Simulation summary

PBEsol+DMFT predicts that titanium-site cobalt (CoTi) in columbite TiO$_2$ (dopant: Co, 25%) has a highest long-lived on-site d-electron moment in the paramagnetic (PM) phase of 0.971 Bohr magnetons and a largest instantaneous d-shell magnetic moment of 1.526 Bohr magnetons.
PET-OMat-S (machine-learned potential) predicts that nitrogen-site phosphorus (P$_\text{N}$) (6-fold site) in Ba$_2$VN$_3$ (#63) (1/18 substitution) has a substitution energy E$_{sub}$ of 1.1 eV.
DFT-r2SCAN gives Ba$_3$PtAs$_4$ (#12) a cell parameter a of 7.780 Å, a b-axis length of 16.20 Å and a c-axis lattice parameter of 5.133 Å.
TASK gives Ga$_2$Al$_3$As$_2$Sb$_3$ (#160) a m$_e$* of 0.10 m0.
DFT-PBEsol predicts that a neutral strontium vacancy (VSr) in SrScCuTe$_3$ (#11) (24-atom supercell, elemental reference states) has a defect formation enthalpy ΔH$_f$ of 3.9 eV.
DFT (LDA) predicts that K$_2$PtIBr$_3$ (#38) has a theoretical energy band gap of 1.1 eV.
AM05 gives silver-site lutetium (LuAg) in chalcopyrite AgAlTe$_2$ (1/10 substitution) (remark: doubtful: it includes the strain energy of another functional's geometry) a substitution energy E$_{sub}$ of 0.9 eV.
PBEsol+D3(BJ) gives a (11$\bar{2}$0) slab of Ga$_3$AlP$_3$Sb (#160) (7.9 Å thick layer) a conduction band minimum below the vacuum level of 4.0 eV.
DFT-r2SCAN predicts that Ca3Ni8In (R3m) (remark: doubtful: it includes the strain energy of another functional's geometry) has a formation energy from the elements of -0.1 eV atom⁻¹.
PET-MAD-S 1.6 (machine-learned potential) predicts that bismuth-site magnesium (MgBi) in monoclinic Ba$_2$BiTaO$_6$ (1/4 substitution) has a substitution energy E$_{sub}$ of -3.2 eV.
DFT-HSE06 gives Pb substituting for Ge in Be2SnGeP4 (I-4) (1 in 4) a substitution energy E$_{sub}$ of 1.2 eV.
DFT-r2SCAN gives a neutral antimony vacancy (VSb) (site 2 of 4) in a sheet of Sb$_4$Se$_3$Te$_3$ (20-atom supercell, elemental reference states) a defect formation enthalpy ΔH$_f$ of 1.8 eV.
DFT-r2SCAN gives a neutral bromine vacancy (VBr) (next to 1 Cd and 2 Sn) in Cd$_2$SnBr$_6$ (#12) (36-atom supercell, elemental reference states) (remark: doubtful: it includes the strain energy of another functional's geometry) a defect formation enthalpy ΔH$_f$ of 2.7 eV.
HSEsol predicts that the (11-20) surface of Zn5Se3Te2 (R3m) (8.2 Å film) has a conduction band minimum below the vacuum level of 3.5 eV.
HSEsol predicts that SrTa$_2$O$_6$ (#12) has a theoretical min. direct gap of 5.694 eV. Experiment gives SrTa2O6 (orthorhombic, Pnma) a band gap of 4.4 eV.
r²SCAN+SOC gives titanium-site platinum (PtTi) in NiAs-type TiSe (1/18 substitution) (remark: doubtful: it includes the strain energy of another functional's geometry) a substitution energy E$_{sub}$ of 2.6 eV.
DFT-r2SCAN gives the (11-20) surface of V2CGe (R3m) (5.9 Å film) a mean density of states in a window of roughly ±0.2 eV centred on E$_F$ of 0.739 states/eV per atom.
DFT-r2SCAN predicts that SrNiGeN (#129) has a formation energy from the elements of -0.7 eV atom⁻¹.
DFT-r2SCAN gives nitrogen-site carbon (CN) (next to 4 Hf, 1 Mo and 1 Ti) in Hf$_2$TiMoN$_2$ (#38) (1/8 substitution) a substitution energy E$_{sub}$ of 1.6 eV.
HSE06+D3(BJ) gives Nb$_2$W$_2$S$_5$Te$_3$ (#8) a mean density of states in a window of roughly ±0.4 eV centred on E$_F$ of 0.365 states/eV per atom.
SG4 gives a neutral lanthanum vacancy (VLa) in LaPtSi$_2$ (#63) (32-atom supercell, elemental reference states) (remark: doubtful: it includes the strain energy of another functional's geometry) a defect formation enthalpy ΔH$_f$ of 5.4 eV.
MACE-MPA-0 (machine-learned potential) gives Cu2GeTeSe2 (Cmc21) a compression modulus of 50 GPa.
DFT-HSE06 predicts that Ca$_3$LaTi$_4$O$_{12}$ (#6) has a mean density of states in a window of roughly ±0.4 eV centred on E$_F$ of 0.176 states/eV per atom.
DFT-HSE06 gives phosphorus-site sulfur (SP) in La$_2$Pd$_5$P$_2$ (#123) (1/8 substitution) a mean density of states in a window of roughly ±0.4 eV centred on E$_F$ of 0.230 states/eV per atom.
DFT-r2SCAN gives NbPt$_4$Pd$_2$ (#12) a cell parameter a of 8.846 Å, a b-axis length of 3.923 Å, a c-axis lattice parameter of 6.258 Å, a ρ$_{calc}$ of 16.79 g/cm³, an average nearest-neighbour interatomic distance of 2.752 Å and a lattice parameter β (conventional cell) of 98.36 degrees.
DFT-r2SCAN gives CaRuFeP$_2$ (#119) a mean density of states in a window of roughly ±0.4 eV centred on E$_F$ of 0.403 states/eV per atom.
DFT-r2SCAN predicts that ZrPdSi (#157) has a cell parameter a of 6.641 Å and a c-axis lattice parameter of 3.883 Å.
mTASK predicts that the (0001) surface of Ni3Al (P63/mmc) (8.1 Å film) has a mean density of states in a window of roughly ±0.2 eV centred on E$_F$ of 0.738 states/eV per atom, a spin polarisation near the Fermi level of -60.58 % and a maximum spin magnetic moment on a single atom of 0.566 Bohr magnetons.
DFT-HSE06 gives oxygen-site selenium (SeO) (next to 1 Ti) in layered perovskite Sr$_2$TiO$_4$ (dopant: Se, 2.78%) a theoretical max. energy gap near E$_F$ of 3.021 eV and a theoretical energy gap between occupied and unoccupied states of 3.021 eV. Experiment gives undoped Sr2TiO4 (I4/mmm) a band gap of 3.52 eV (powder, 295 K, diffuse reflectance).
DFT-PBEsol predicts that a (10$\bar{1}$0) slab of Ti$_3$In$_3$Al$_2$ (thickness: approx. 13 Å, indexing: ordered cell) has a cell parameter a of 3.067 Å, a b-axis length of 7.386 Å, an average nearest-neighbour interatomic distance of 2.753 Å and a vertical height h between the lowest and highest atoms of 11.08 Å.
DFT-PBEsol gives a (010) slab of orthorhombic Cu$_2$GeSe$_3$ (11.7 Å thick layer) a work function of 4.8 eV.
DFT-HSE06 gives PtZnAg$_7$ (#44) a mean density of states in a window of roughly ±0.4 eV centred on E$_F$ of 0.216 states/eV per atom and an energy of mixing ΔE$_{mix}$ (reference states: PtZn$_8$ and PtAg$_8$, both in space group I4/mmm) of -16.23 meV per atom.